Within DFT (r2SCAN), Zr2HgN(10-11) (P63/mmc) is found to have a surface energy γ of 1.67 J/m^2.
Bi4GeSe7 (P-3m1) was studied in r2SCAN+rVV10, where its Wulff shape elongation equals 1, its flatness of the minimum-surface-energy crystal shape equals 2.72, its relative area of the most exposed facet family in the Wulff construction equals 51 %, its mean surface energy of the equilibrium morphology equals 0.28 J/m^2, its 5 nm particle formation energy equals -0.312 eV atom⁻¹ and its sphericity Ψ of the equilibrium particle shape equals 0.769.
Within r2SCAN+rVV10, rhombohedral potassium metaniobate is found to have a formation energy of -2.83 eV atom⁻¹. When KNbO3 (orthorhombic perovskite, Amm2) is measured, the formation enthalpy is -1336 kJ/mol, or -2.769 eV/atom (powder, 298 K, oxide melt solution calorimetry with thermochemical cycle).
Within DFT (r2SCAN), BaSr2V2O8 (R-3m) is found to have a V/N of 14.5 Å³ per atom.
Cs2Sb3Te6(001) (C2/m) was studied in r2SCAN+rVV10, where its work function Φ equals 1.60 eV.
Within r2SCAN+rVV10, KMg5Pt2(011) (Immm) is found to have a surface energy γ of 0.78 J/m^2.
Within DFT (r2SCAN), LuY17Bi6O36(001) (P1) is found to have a surface energy γ of 0.95 J/m^2.
TlDyS2 (R-3m) was studied in G0W0 with the Wannier-Mott model (from r2SCAN) (remark: estimated for the indirect exciton, with the direct one at 3.80 eV, and with the binding by the Wannier-Mott model; 4f levels left out), where its calculated optical energy gap from BSE on top of G0W0 equals 2.48 eV.
The (041) surface of LaGaSn (Cmcm) was studied in r2SCAN+rVV10, where its work function Φ equals 3.11 eV.
Na2GeTeO6(0001) (P-31c) was studied in DFT (r2SCAN), where its electron affinity (semilocal DFT) equals 1.43 eV and its ionisation energy I at the semilocal level equals 5.16 eV.
Within DFT (r2SCAN), W7TeO24 (P1) is found to have a formation energy of -2.13 eV atom⁻¹.
Within derived from HSE06, and from the study of self-trapping (r2SCAN, with the carrier's self-interaction removed), with any spin-orbit correction, pseudobrookite Ga2TiO5 is found to have a calculated band gap (including any spin-orbit correction) minus the self-trapped hole level depth of 2.78 eV.
sarcopside-type nickel orthophosphate(100) was studied in r2SCAN+U+rVV10, where its surface energy γ equals 0.77 J/m^2.
ordered Mg0.25Zn0.75Te0.9375Se0.0625 (Cm) was studied in HSEsol, where its formation energy equals -0.69 eV atom⁻¹.
Within r2SCAN+rVV10, Cu4MnTe4 (I-42m) is found to have a largest atomic magnetic moment of 4.00 μB, a magnetization of 0.21 T, an absolute value of the spin polarization at E_F of 31 % and a FM stabilisation energy against the most favourable competing order of 30 meV per magnetic atom.
Within DFT-PBEsol, Sc2TiPt3 (Immm) is found to have a V/N of 17.2 Å³ per atom.
defect chalcopyrite cadmium gallium telluride was studied in DFT (r2SCAN), where its volumetric mass density equals 5.50 g/cm^3, its E_compound − E_competing phases equals -16 meV/atom and its E_coh per atom equals 2.73 eV atom⁻¹. Measurements on it find a density of 5.77 g/cm³ (defect chalcopyrite).
SrPrEuNbO6 (P-1) was studied in r2SCAN+rVV10 (remark: 4f moments left out), where its largest atomic magnetic moment equals 6.61 μB, its magnetization equals 0.00 T and its FM stabilisation energy against the most favourable competing order equals -2 meV per magnetic atom.
double perovskite NiMnSc2O6 was studied in r2SCAN+U+rVV10 (remark: the magnetic order is undecided), where its largest atomic magnetic moment equals 2.65 μB, its magnetization equals 0.60 T and its FM stabilisation energy against the most favourable competing order equals 0.0 meV per magnetic atom.
Within hybrid DFT (HSE06), Ag4Ta7(PF6)F42 (P1) is found to have a calculated VBM–CBM gap of 3.08 eV.
Within DFT (r2SCAN), InAl2P3 (Imm2) is found to have a V/N of 22.1 Å³ per atom.
Zr2V2FeCo (P21/m) was studied in DFT (r2SCAN), where its V/N equals 15.5 Å³ per atom.
Within hybrid DFT (HSE06), Tl2SnSb2Te6 (P-31m) is found to have a calculated VBM–CBM gap of 0.00 eV.
Within DFT (r2SCAN), Cd8Zn8OSe7S8 (P1) is found to have a formation energy of -0.83 eV atom⁻¹.
Within DFT (r2SCAN), CuAg5(102) (P4/mmm) is found to have a work function Φ of 4.35 eV.
Within r2SCAN+U, for its lowest face, Y2Mo4O15 (P21/c) is found to have a surface energy of 0.40 J/m^2 and an ionisation potential (IP) of the facet of 8.47 eV.
Within the study of a defect (r2SCAN, against HSE06's band edges, with one trapped carrier's self-interaction removed), Rb on Sr's site in SrY2O4 (Pnma) is found to have an energy of formation of the defect with the Fermi energy at the gap centre, in the growth limit that favours it of -0.07 eV.
Within DFT (r2SCAN), Sc2NiSi3 (P6/mmm) is found to have a formation energy of -0.77 eV atom⁻¹.
Within DFT (r2SCAN), the (001) surface of Fe6GaAl5 (C2/m) is found to have a surface energy γ of 1.86 J/m^2.
Tl24Hg7SnBr40 (I-4m2) was studied in HSEsol, where its formation energy equals -0.77 eV atom⁻¹.
spinel cobalt orthogermanate was studied in r2SCAN+U, where its volumetric mass density equals 5.84 g/cm^3 and its E_compound − E_competing phases equals -15 meV/atom.
Within DFT (r2SCAN), D019 Fe3Sn(11-20) is found to have a surface energy γ of 1.44 J/m^2.